rock-salt BaO [#225]
functional: HSEsol
calculated smallest direct gap: 3.231 eV
lab value: smallest direct gap = 3.98 eV (NaCl type, single crystal, 2 K, direct gap at X point)

hexagonal GaP, (101̄0) biaxial strain, ε = -0.75%
functional: TASK
calculated smallest direct gap: 2.193 eV
lab value: GaP (P63mc): band gap = 2.19 eV (nanostructure, film, 10 K, photoluminescence excitation)

orthorhombic GaAlN₂ [#31], (001) biaxial strain, ε = -1.5%
functional: DD-RSH-CAM
calculated smallest direct gap: 4.970 eV

rhombohedral Sn₃Si₅ [#160], 4 GPa
functional: r2SCAN+rVV10+SOC
calculated smallest direct gap: 0.235 eV

tetragonal Mg₂CuGaS₄ [#121]
functional: HSE06 hybrid DFT
calculated smallest direct gap: 2.990 eV

B3 ZnO, uniaxial strain ∥ [001]: +4.5%, transverse dimensions constant
functional: HSE06 hybrid DFT
calculated smallest direct gap: 2.075 eV
lab value: unstrained ZnO (zinc blende, F-43m): band gap = 3.27 eV

KCsMg2P2 [P4mm]
functional: MVS
calculated smallest direct gap: 2.448 eV

ScAlN2 [I41/amd], -4.5% biaxial strain in the (110) plane
functional: r2SCAN+rVV10
calculated smallest direct gap: 0.917 eV

monoclinic CaPb₂I₆ [#12]
functional: MS0
calculated smallest direct gap: 2.970 eV

tetragonal CdMg₄S₄Se [#119]
functional: DD-r2SCANH
calculated smallest direct gap: 4.568 eV

MgSnF6 [Fm-3m], at 8 GPa
functional: HSE06 hybrid DFT
calculated smallest direct gap: 8.114 eV

triclinic Ag₄TeS₇ [#1], (001) biaxial strain, ε = +1.2%
functional: DD-RSH-CAM
calculated smallest direct gap: 2.664 eV

monoclinic Cu₂CaSnSSe₃ [#8]
functional: HSE06 hybrid DFT
calculated smallest direct gap: 1.601 eV

trigonal SrPb₂Te₃ [#164]
functional: B3PW91
calculated smallest direct gap: 2.094 eV

rhombohedral CsRb₂BiF₆ [#146], (0001) biaxial strain, ε = +0.5%
functional: HSEsol
calculated smallest direct gap: 6.207 eV
energy relative to the unstrained cell: 0.171 meV/atom
mean in-plane stress, positive in tension: 0.234 GPa

monoclinic Pb₂Cd₂SSe₃ [#6], shear strain of +1.2% between the [001] and [010] directions
functional: rev-vdW-DF2
calculated smallest direct gap: 0.581 eV

RbBiCl3F [Cm]
functional: HSE06 hybrid DFT
calculated smallest direct gap: 4.495 eV
shear modulus (Hill average): 8.37 GPa
Young's modulus (Hill average): 20.73 GPa
Poisson's ratio (Hill average): 0.239
longitudinal speed of sound in a polycrystal: 2.578 km/s
transverse speed of sound in a polycrystal: 1.510 km/s

rhombohedral MoSTe [#160]
functional: B1WC
calculated smallest direct gap: 2.151 eV

tetragonal Al₄AsSb₃ [#115], ε_[100] = -2%, uniaxial
functional: r2SCAN meta-GGA
calculated smallest direct gap: 1.107 eV

monoclinic AlBN₂ [#8], (010) biaxial strain, ε = -0.5%
functional: SCAN+rVV10
calculated smallest direct gap: 3.325 eV

hexagonal ZnS [#186], ε_[11̄00] = +0.5%, uniaxial
functional: HSE06 hybrid DFT
calculated smallest direct gap: 3.265 eV
energy relative to the unstrained cell: 0.149 meV/atom
uniaxial stress, positive in tension: 0.488 GPa
lab value: unstrained ZnS (sphalerite, F-43m): band gap = 3.7 eV (0 K)

wurtzite CdSe [P63mc]
functional: rSCAN
calculated smallest direct gap: 1.038 eV
lab value: band gap = 1.74 eV (300 K)

tetragonal Cs₂SrZnI₂Br₄ [#139]
functional: TASK
calculated smallest direct gap: 4.154 eV

rhombohedral BaCN₂ [#166]
functional: r2SCAN meta-GGA
calculated smallest direct gap: 4.218 eV